{"formula": "silicon monosulfide", "sg": "Cmcm", "xc": "B3LYP", "formation energy [eV per atom]": -0.49}
{"formula": "tin tetraborate", "sg": "Pmn2_1", "xc": "HSE06 hybrid DFT", "formation energy [eV per atom]": -2.28}
{"formula": "In6TeO12", "sg": "R-3", "xc": "r2SCAN+rVV10", "formation energy [eV per atom]": -1.79}
{"formula": "Mn8Ba8O21", "sg": "Pm", "xc": "r2SCAN+U, with HSE06's ε∞", "highest vibration at Γ, with the longitudinal shift [cm⁻¹]": 714, "static birefringence": 0.664}
{"formula": "FeCuO3", "sg": "C2/m", "xc": "Meep, on r2SCAN+U with the gap of HSE06", "wire grid's extinction ratio at 365 nm [dB]": 16.2, "wire grid's transmittance at 365 nm [%]": 62}
{"formula": "Al5Sr5Si", "sg": "P-6m2", "xc": "r2SCAN meta-GGA", "density [g/cm³]": 3.26, "energy above competing phases [meV/atom]": 33, "cohesive energy [eV/atom]": 3.19, "states at Fermi level [per eV per atom]": 0.36}
{"formula": "Ca2Au6Si", "sg": "Fm-3m", "xc": "r2SCAN meta-GGA", "calculated band gap [eV]": 0.00}
{"formula": "antiperovskite BiCa3N", "xc": "r2SCAN, without spin-orbit coupling, over all directions", "mean electron effective mass [electron masses]": 0.28}
{"formula": "Pd7Nb", "sg": "I4/mmm", "xc": "r2SCAN with the coupling to phonons", "Sommerfeld coefficient γ in r2SCAN, with any correction for spin-orbit coupling [mJ/(mol K²)]": 8.66}
{"formula": "lithium gadolinium molybdate", "sg": "I-4", "xc": "r2SCAN+U", "remark": "without LO-TO splitting", "highest zone-center phonon frequency [cm⁻¹]": 897}
{"formula": "(H3O)2TiF6", "sg": "P41212", "xc": "HSE06 with spin-orbit coupling", "band gap with spin-orbit coupling in HSE06 [eV]": 7.12, "spin splitting at the valence edge in HSE06 [meV]": 0.000, "linear coefficient of the valence edge's spin splitting in HSE06 [eV Å]": 0.00, "share of Rashba's pattern in the valence edge's spins in HSE06 [%]": 0.00, "spin splitting at the conduction edge in HSE06 [meV]": 0.000, "valley splitting of the valence edge in HSE06 [meV]": 0.000}
{"formula": "Er4GeTe3", "sg": "Cmmm", "xc": "phonons alone in r2SCAN, at 300 K", "mean free path of electrons at 300 K in r2SCAN [nm]": 7.7}
{"formula": "lanthanum trifluoride", "sg": "P6_3/mmc", "xc": "HSE06+D3", "net magnetic moment [μB per atom]": 0.00}
{"formula": "ZnMg2S3", "sg": "Cc", "case": "(1 0 1) surface plane", "xc": "r2SCAN meta-GGA", "surface energy [J/m²]": 0.63}
{"formula": "digallium tritelluride", "sg": "Cc", "case": "temperature: 300", "xc": "HSE06 hybrid DFT", "lattice thermal conductivity in its best direction at 300 K by the Boltzmann equation in HSE06 [W/(m K)]": 3.55, "mean lattice thermal conductivity with one isotope of each element at 300 K by the Boltzmann equation in HSE06 [W/(m K)]": 3.01, "share of the heat-carrying phonons' scattering that is by four-phonon collisions at 300 K by the Boltzmann equation in HSE06 [%]": 13.5, "free path beyond which half of the heat is carried at 300 K by the Boltzmann equation in HSE06 [nm]": 74.5, "lattice thermal conductivity along a at 300 K by the Boltzmann equation in HSE06 [W/(m K)]": 3.17, "lattice thermal conductivity along b at 300 K by the Boltzmann equation in HSE06 [W/(m K)]": 2.45, "lab value": "Ga2Te3 (sphalerite, F-43m): thermal conductivity = 1.4 W/(m K) (approximate)"}
{"formula": "Ta3HoO9", "sg": "P2_1/m", "xc": "r2SCANh", "volume [Å³ per atom]": 12.2}
{"formula": "fluorite-type barium chloride", "xc": "r2SCAN+rVV10", "volume [Å³ per atom]": 32.3, "lab value": "volume = 32.95 Å³/atom (diffraction)"}
{"formula": "SrCs2P2O7", "sg": "C2/c", "xc": "r2SCAN+rVV10", "density [g/cm³]": 4.29, "energy above competing phases [meV/atom]": -24, "cohesive energy [eV/atom]": 5.32}
{"formula": "4H-niobium diselenide", "sg": "P-6m2", "xc": "r2SCAN+rVV10", "density [g/cm³]": 6.20, "energy above competing phases [meV/atom]": -47, "cohesive energy [eV/atom]": 5.07, "states at Fermi level [per eV per atom]": 0.34, "lab value": "density = 6.28 g/cm³ (layered hexagonal)"}
{"formula": "HfTa2N", "sg": "P4/nmm", "xc": "the Boltzmann equation for a metal (on r2SCAN's electron-phonon coupling, with PBEsol's spin-orbit correction)", "mean free path of electrons at 300 K [nm]": 3.5, "phonon-limited resistivity at 300 K [μΩ cm]": 38.15, "resistivity at 300 K of a square wire 8 nm wide in r2SCAN, with any correction for spin-orbit coupling [μΩ cm]": 44.7, "Drude lifetime of the electrons at 300 K in r2SCAN, with any correction for spin-orbit coupling [fs]": 6.6, "ratio of the highest to the lowest resistivity by direction in r2SCAN, with any correction for spin-orbit coupling": 1.79, "phonon-limited resistivity at 300 K along the best direction in r2SCAN, with any correction for spin-orbit coupling [μΩ cm]": 32.53}
{"formula": "VTiScO4", "sg": "P4_1", "xc": "r2SCAN+U", "largest atomic moment [μB]": 2.13, "magnetisation [T]": 0.00, "lead of parallel spins over the best other order [meV per magnetic atom]": -58}
{"formula": "ZnCa2Se3", "sg": "Cc", "xc": "r2SCAN+rVV10, harmonic", "lowest optical phonon at Γ (negative if imaginary) by r2SCAN [cm⁻¹]": 53, "highest phonon at Γ without the LO shift by r2SCAN [cm⁻¹]": 250, "lowest phonon among the waves that double the cell (negative if imaginary) by r2SCAN [cm⁻¹]": 40, "most imaginary phonon (negative, or 0 if there is none) by r2SCAN [cm⁻¹]": 0, "top of the phonon spectrum by r2SCAN [cm⁻¹]": 283, "mean phonon frequency by r2SCAN [cm⁻¹]": 147}
{"formula": "low-temperature phase manganese bismuth", "xc": "r2SCAN meta-GGA", "largest atomic moment [μB]": 4.13, "magnetisation [T]": 0.95, "size of the spin polarisation at Fermi level [%]": 24, "lead of parallel spins over the best other order [meV per magnetic atom]": 98, "lab value": "ordered moment = 3.8 μB (NiAs type, powder, for Mn, 293 K, magnetic form factor extrapolated to zero scattering vector, neutron diffraction), saturation magnetisation = 0.855 T (extrapolated to 0 K)"}
{"formula": "Hf2GeAs3", "sg": "P-4m2", "case": "wavelength: 633, thickness: 10", "xc": "r2SCAN meta-GGA", "least plasma energy over polarisations [eV]": 2.26, "ratio of the second-greatest to the greatest of the three principal plasma energies": 1, "reflectance at 633 nm [%]": 45, "plasmonic quality −ε1/ε2 at 633 nm": 0.00, "lightness L*": 74, "redness a*": -2}
{"formula": "AlMn6Si", "sg": "C2/m", "case": "gap: HSE06, wavelength: 365, period: 100, width: 30, height: 150", "xc": "Meep, on r2SCAN", "wire-grid extinction ratio at 365 nm [dB]": 29.2, "wire-grid transmittance at 365 nm [%]": 66}
{"formula": "Th3Si2", "sg": "P4/mbm", "case": "(2 0 1) surface plane", "xc": "r2SCAN meta-GGA", "surface energy [J/m²]": 1.31}
{"formula": "lithium tetrachlorogallate", "sg": "P2_1/c", "case": "(1 0 0) surface plane", "xc": "r2SCAN meta-GGA", "surface energy [J/m²]": 0.08}
{"formula": "Th5Ge4Se", "sg": "Immm", "xc": "r2SCAN meta-GGA", "volume [Å³ per atom]": 28.0}
{"formula": "dolomite calcium magnesium carbonate", "case": "temperature: 300", "xc": "Boltzmann equation in the hybrid HSE06", "mean lattice thermal conductivity at 300 K by the Boltzmann equation in HSE06 [W/(m K)]": 6.98, "lattice thermal conductivity in its worst direction at 300 K by the Boltzmann equation in HSE06 [W/(m K)]": 6.18, "ratio of the best direction's lattice thermal conductivity to the worst's at 300 K by the Boltzmann equation in HSE06": 1.19, "mean width of the phonons, as a share of their frequency, at 300 K by the Boltzmann equation in HSE06 [%]": 1.59, "share of the lattice thermal conductivity that is tunnelling between modes at 300 K by the Boltzmann equation in HSE06 [%]": 4.95, "lab value": "thermal conductivity = 5.1 W/(m K) (polycrystal, 308 K, measured on a machined disk)"}
{"formula": "MoNdO4Br", "sg": "P-1", "case": "(1 0 0) surface plane", "xc": "r2SCAN meta-GGA", "surface energy [J/m²]": 0.33}
{"formula": "Zn4Te3S", "sg": "P-43m", "xc": "r2SCAN meta-GGA", "shear modulus [GPa]": 27, "Young's modulus [GPa]": 70}
{"formula": "MgHfO3", "sg": "R-3", "xc": "PBE0", "electronic permittivity": 3.55, "lowest optical vibration at Γ [cm⁻¹]": 132, "highest vibration at Γ, with the longitudinal shift [cm⁻¹]": 723}